compound	space group	case	functional	remark	result	measured
AsSeI	P3m1	-	rev-vdW-DF2	doubtful	electron effective mass 0.25 m_0	-
Ba2Zn3Si	P-6m2	-	AM05	-	cell volume per atom 26.7 Å³/atom	-
zircon-type HfSiO4	-	+1% biaxial strain in the (110) plane	HSE	-	softest optical mode frequency at q = 0 (negative if unstable) 148.0 cm^-1	-
CdAgPt2In2	P-4m2	-	HSE	-	theoretical band gap Eg 0.00 eV	-
RbNaTe	P4/nmm	-	r²SCAN	-	cell volume per atom 37.5 Å³/atom	-
NbV5In2	I4/mmm	-	r²SCAN	-	ρ 7.574 g/cc; nearest-neighbor distance averaged over all atoms 2.678 Å; a-axis lattice constant 4.520 Å; lattice constant c 12.39 Å; mean Nb–neighbor distance (9 nearest neighbors) 2.668 Å; mean V–neighbor distance (9 nearest neighbors) 2.719 Å	-
beta1-Cu3Al	Fm-3m	-	PBEsol+D3(BJ)	without LO-TO splitting	highest Γ-point phonon frequency 321 cm^-1	-
CdI2-type VTe2	-	-	r²SCAN+D3(BJ)	-	a-axis lattice constant 3.698 Å; lattice constant c 6.492 Å; ρ 6.613 g/cc; nearest-neighbor distance averaged over all atoms 2.708 Å; d_min(Te–first shell) 2.708 Å; maximum first-shell Te–neighbour separation r_max 2.708 Å	a = 3.689, c = 6.405 Å (CdI2 type)
BaSr2CaTe4	P2/m	+0.5% biaxial strain in the (100) plane	r²SCAN+SOC	-	cell volume per atom 38.3 Å³/atom	-
Y3Au2Ga	P4/mmm	-0.75% uniaxial strain along [100]	GGA-PBEsol	without LO-TO splitting	highest Γ-point phonon frequency 168 cm^-1	-
Na	Im-3m	-2.25% biaxial strain in the (111) plane	vdW-DF3-opt1	-	average DOS within approximately ±0.2 eV of the Fermi level 0.443 states/eV per atom; mean magnitude of the group velocity on the Fermi surface 10.89 10⁵ m/s; direction-averaged ωp 6.187 eV; intraband plasma energy for polarisation parallel to the basal plane 6.191 eV; c-axis Drude plasma frequency 6.179 eV; direction-averaged ρλ 13.51 10⁻¹⁶ Ω m²	unstrained Na (Im-3m): plasma energy = 5.7 eV (by fitting optical data), plasma energy = 5.91 eV (from optical plasma edge, core polarisation neglected), plasma energy = 5.7 eV (Drude fit to optical data)
NaY2AgSe4	P2/m	at 4 GPa	GGA-PBEsol	-	mean high-frequency relative permittivity 8.239; zero-frequency electronic refractive index (directional average) 2.870	-